First-principles data

Sc₃NiAu₂ (P4/mmm, #123), with the lattice vectors of Sc₃NiZn₂
functional: HSE06
calculated energy band gap: 0.00 eV

MgSc₂GeN₄ (I-42m, #121)
functional: TASK
hole effective mass m_h* harmonically averaged over directions: 3.972 m_e

CaF2 (Fm-3m)
functional: r2SCAN
average electronic part of the relative permittivity: 2.192
n_avg (long-wavelength limit, mean over directions): 1.480
optical anisotropy Δn (n_e − n_o): 0.000
expt.: electronic permittivity = 2.05 (fluorite, 300 K, FT-IR reflectivity and transmittance with Lorentz fit), refractive index = 1.43 (fluorite, at 1000 nm); CaF2 (Fm-3m): size of the birefringence = 0.0025 (evaporated film, from columnar microstructure, optic axis normal to film)

CsNbCl6 (R-3)
functional: r2SCAN-L
remark: doubtful
hole effective mass m_h* harmonically averaged over directions: 2.706 m_e

pyrophyllite dehydroxylate (Al₂Si₄O₁₁)
functional: HSE06+D3(BJ)
formation energy from the elements: -2.97 eV atom⁻¹

ZrSi (F-43m, #216)
functional: HSE06
calculated direct gap E_g,dir: 0.447 eV

CsAlSeS (Ama2)
functional: HSE06
remark: doubtful: it includes the strain energy of another functional's geometry
energy relative to the composition-weighted average of CsAlS₂ and CsAlSe₂ in their Ama2 forms: -6.022 meV atom⁻¹

ZnTiGa₂ (P4/mmm, #123), with the lattice vectors of MgTiGa₂
functional: PBEsol
softest optical mode frequency at q = 0 (negative if unstable): 126.2 cm^-1